Calculated properties

When C22F14 (P21/c) is measured, the optical gap is 1.78 eV (film, spectroscopic ellipsometry).
Q: What does HSE12 give for C22F14 (P21/c)?
A: The computed smallest direct gap is 1.254 eV and the hole mass (harmonic mean over directions) is 2.701 m_e.

Q: What does WC give for SrBF5 (Pmn2_1, No. 31)?
A: The computed smallest direct gap is 7.909 eV.

As measured, unstrained Lu2Si2O7 (C2/m) has an optical gap of 7.15 eV (10 K, exciton peak in synchrotron VUV luminescence excitation).
Task: estimate the PBEsol result for lutetium disilicate (Fd-3m, No. 227) (in the Sc2Si2O7 lattice).
Answer: computed smallest direct gap 5.279 eV

Q: What does HISS give for CsGeBiBr6 (P312, No. 149)?
A: The computed smallest direct gap is 3.914 eV, the shear modulus (Hill average) is 3.74 GPa, the Young's modulus (Hill average) is 10.11 GPa, the elastic constant C11 is 20.33 GPa, the elastic constant C12 is 12.74 GPa and the elastic constant C13 is 8.17 GPa.

Q: What does HSE06+D3 give for C2N4O4Se3 (C2/c) (on the lattice of C2N4O4S3)?
A: The computed smallest direct gap is 1.965 eV and the hole mass (harmonic mean over directions) is 3.449 m_e.

Q: What does HSE06+D3(BJ) give for TiSn4S4Se6 (P3m1, No. 156)?
A: The computed smallest direct gap is 1.090 eV and the median energy of the optical transitions is 5.019 eV.

Task: estimate the PBEsol0 result for C11H15AgCl2N2O2 (P1, No. 1).
Answer: computed smallest direct gap 2.354 eV

Experiment gives Sr2Ta2O7 (Cmcm) a band gap of 4.6 eV (powder).
Q: What does PBEsol give for strontium pyrotantalate (Cmc2_1, No. 36)?
A: The computed smallest direct gap is 2.884 eV.